Crystal  Space group  Case  Theory  Remark  Result  experiment
(001) cubic MnS2 surface  Pa-3  5.4-Å-thick slab  DFT-PBEsol  -  work function 4.75 eV  -
(10-10) trigonal RhRu2 surface  P-3m1  11.7-Å-thick slab  DFT-PBE  -  surface energy 2.79 J/m2  -
hexagonal Ni2Al5  P63/mmc  neutral Ni vacancy (9-fold site), simulation box of 28 atoms  DFT-PBE  -  mean outward shift of the defect site's first shell of neighbours -0.046 Å; largest shift of a host atom 0.145 Å  -
(11-20) rhombohedral PbCdSSe surface  R3m  8.3-Å-thick slab  PET-OMAD-S (machine-learned potential)  -  surface energy 0.36 J/m2  -
AgSbTe2  R-3m  (11-20) surface, 6.5 Å film  revPBE+D3(BJ)  -  work function 4.53 eV  -
monoclinic Ni2GeSi  P21  -  DFT (LDA)  -  shortest distance between two atoms 2.321 Å  -
(110) tetragonal W2MoSi6 surface  I4/mmm  9.1-Å-thick slab  optB88-vdW  -  density of states within about 0.2 eV of the Fermi level 0.456 states/eV per atom  -
tetragonal In3AlP4  P-42m  Cd at the Al position, doped at 1 in 4, biaxially strained by -2.4% in the (001) plane  r²SCAN+rVV10  doubtful  substitution energy 1.95 eV  -
monoclinic Mg5ZnO6  P2/m  neutral O vacancy (site 3 of 4), simulation box of 24 atoms  DFT-PBE  -  mean outward shift of the defect site's first shell of neighbours -0.035 Å; largest shift of a host atom 0.273 Å  -
15R-ZnS  -  B at the Zn position (site 3 of 5), dopant: B, 20%  DFT-r2SCAN  -  lattice constant a 3.758 Å; lattice constant c 44.76 Å; mean distance from the doped site to its 4 nearest neighbours 2.143 Å; change in volume per atom -6.836 %  -
trigonal Ba3TiNb2O9  P-3m1  -  SevenNet-l3i5 (machine-learned potential)  -  transverse speed of sound in a polycrystal 3.556 km/s; elastic Debye temperature 489.9 K  -
wurtzite CdO  P63mc  -  SevenNet-0 (machine-learned potential)  -  volume 17.0 Å³/atom  CdO (Fm-3m): volume = 12.94 Å³/atom (diffraction)
(11-20) 2H-SiC surface  -  6.2 Å slab, dangling bonds saturated with H  DFT-PBEsol  -  distance between the film's outermost nuclei other than H 4.595 Å; shortest distance between two atoms other than H 1.874 Å  -
(11-20) hexagonal MoP surface  -  6.4-Å-thick slab  DFT-PBEsol  -  surface energy 2.65 J/m2  -
rhombohedral BiSb  R3m  neutral Sb-on-Bi antisite, Bi-rich environment, 32 atoms per supercell  optB88-vdW  doubtful: it includes the strain energy of another functional's geometry  formation energy -0.11 eV  -
Ga3SbAs2  P3m1  neutral Ga vacancy (site 1 of 6), 48-atom cell, from the pure elements  DFT-PBEsol  -  formation energy 2.86 eV  -
(100) monoclinic TiW4 surface  C2/m  6.4-Å-thick slab  DFT-PBEsol  -  surface energy 3.80 J/m2  -
B3As2Sb  Cm  S substituting for As (site 1 of 3), 1 in 12  DFT-PBE  -  net spin moment of the cell 0.999 μB; largest spin moment on one atom 0.301 μB  -
triclinic Ge3Si4  P1  neutral Ge-on-Si antisite (site 4 of 8), simulation box of 28 atoms  vdW-DF-C09  -  calculated widest gap near the Fermi level 0.513 eV; calculated gap between filled and empty levels 0.513 eV  -
(101) tetragonal CsMn2P2 surface  I4/mmm  3.7-Å-thick slab  DFT-PBE  -  work function 3.83 eV  -
(010) orthorhombic PdSi surface  -  6.9-Å-thick slab  DFT-r2SCAN  -  density of states within about 0.2 eV of the Fermi level 0.352 states/eV per atom  -
(010) orthorhombic FeCoNi surface  Imm2  5.3-Å-thick slab  MACE-MPA-0 (machine-learned potential)  -  surface energy 2.40 J/m2  -
(11-20) CuPt-ordered GaAlAs2 surface  -  14.0-Å-thick slab  DFT-PBEsol  -  electron affinity 4.42 eV  -
monoclinic Hf2ZrC3  C2/m  -  DFT-r2SCAN  -  density of states within about 0.4 eV of the Fermi level 0.130 states/eV per atom  -